Simulation summary

PBEsol predicts that half-Heusler HfNiSi (at 4 GPa) has a mean atomic volume of 15.4 Å³/atom.
In experiments on unstrained Cu2S (P43212), the volume is 15.02 Å³/atom (diffraction). r2SCAN+D3(BJ)-ATM gives tetragonal copper(I) sulfide (+1% uniaxial strain along [110]) a mean atomic volume of 14.4 Å³/atom.
PBEsol gives SrCaRuO4 [I4mm, #107] a mean atomic volume of 12.8 Å³/atom.
PBE gives Mg4CBr4 [I4/mmm, #139] a mean atomic volume of 20.3 Å³/atom.
MACE-MPA-0 (machine-learned potential) predicts that Mn2Fe3Co3 [Pmm2, #25] (+3.6% uniaxial strain along [100]) has a mean atomic volume of 11.1 Å³/atom.
Measurements on TaC (Fm-3m) find a volume of 11.04 Å³/atom (diffraction). LDA gives WC-type TaC [P-6m2] a mean atomic volume of 11.1 Å³/atom.
LDA gives SbVC2 [R3m, #160] a mean atomic volume of 16.0 Å³/atom.
SevenNet-l3i5 (machine-learned potential) predicts that Ca2SnTeO6 [C2/m, #12] has a mean atomic volume of 13.7 Å³/atom.
r²SCAN predicts that V3Al2N [P4132, #213] (+3% biaxial strain in the (001) plane) has a mean atomic volume of 12.4 Å³/atom.
PET-OMat-S (machine-learned potential) predicts that CdMnS2 [P3m1] (remark: not the ground state) has a mean atomic volume of 24.1 Å³/atom.
EAM (force field) predicts that CoCu [C2/m] has a mean atomic volume of 11.5 Å³/atom.
r²SCAN gives NaSnP [P63mc, #186] a mean atomic volume of 25.5 Å³/atom.
PET-OMat-S (machine-learned potential) gives ZrMo2N3 [P6322] (+1.2% biaxial strain in the (11-20) plane) a mean atomic volume of 10.9 Å³/atom.
Experiment gives Zr (Im-3m) at ambient pressure a volume of 23.72 Å³/atom (diffraction). PBE gives body-centered cubic zirconium (at 1.5 GPa) a mean atomic volume of 22.5 Å³/atom.
Experiment gives unstrained Sb8Te9 (R-3m) a volume of 31.85 Å³/atom (293 K, diffraction). revPBE+D3(BJ) predicts that Sb8Te9 [R-3m, #166] (-2% uniaxial strain along [11-20]) has a mean atomic volume of 30.5 Å³/atom.
When NiCl2 (R-3m) at ambient pressure is measured, the volume is 20.31 Å³/atom (diffraction). LDA predicts that NiCl2 (nickel chloride) [P-3m1, #164] (at 3 GPa) has a mean atomic volume of 16.7 Å³/atom.
LDA gives Al3In [Pm-3m] (+0.75% biaxial strain in the (111) plane) a mean atomic volume of 18.2 Å³/atom.
Measurements on CdSO4 (Pmn21) find a volume of 12.12 Å³/atom (diffraction). MACE-MPA-0 (machine-learned potential) predicts that CdSO4 (cadmium sulfate) [I-4, #82] has a mean atomic volume of 19.0 Å³/atom.
PBE predicts that SnS2 (tin disulfide) [P6222, #180] has a mean atomic volume of 37.2 Å³/atom.
MACE-MPA-0 (machine-learned potential) predicts that Ti3MoAl8 [Imm2] (-1.5% biaxial strain in the (001) plane) has a mean atomic volume of 15.3 Å³/atom.
PBE predicts that zinc-blende hafnium carbide has a mean atomic volume of 16.0 Å³/atom.
PBEsol gives SnGe2S3 [P3m1, #156] a mean atomic volume of 20.6 Å³/atom.
When ZnSe (F-43m) is measured, the volume is 22.76 Å³/atom (diffraction). Stillinger-Weber (force field) gives ZnSe (zinc selenide) [R3m, #160] a mean atomic volume of 22.8 Å³/atom.
LDA gives TaSn4S9Se [P3m1, #156] a mean atomic volume of 21.1 Å³/atom.